DFT results

| Crystal | Symmetry | System | Theory | Theoretical bandgap [eV] | experimental value |
|---|---|---|---|---|---|
| ScYAl2N4 | P2/m | on the lattice of ScInAl2N4 | HSE06 | 1.57 | - |
| Pd3Zn | Pm-3m | under biaxial strain of -1.5% in the (001) plane | HSE06 | 0.00 | - |
| Hf3N4 | R-3m | - | HSEsol | 1.90 | Hf3N4 (I-43d): band gap = 1.8 eV (at an unstated temperature, by x-ray absorption and emission) |
| CaGeO3 | Pm-3m | on the lattice of CaSiO3 | r²SCAN50 | 9.36 | - |
| Sn2TaSe4Te2 | C2/m | +1% biaxial strain in the (001) plane, other dimensions held | HSE06+D3(BJ) | 0.00 | - |
| PbMgC2O6 | R-3 | - | HSE06 | 5.71 | - |
| At2CsFr | P4/mmm | +1.6% biaxial strain parallel to (001), zero out-of-plane strain | HSE06 | 3.47 | - |
| BaY | P63/mmc | - | HSE06 | 0.00 | - |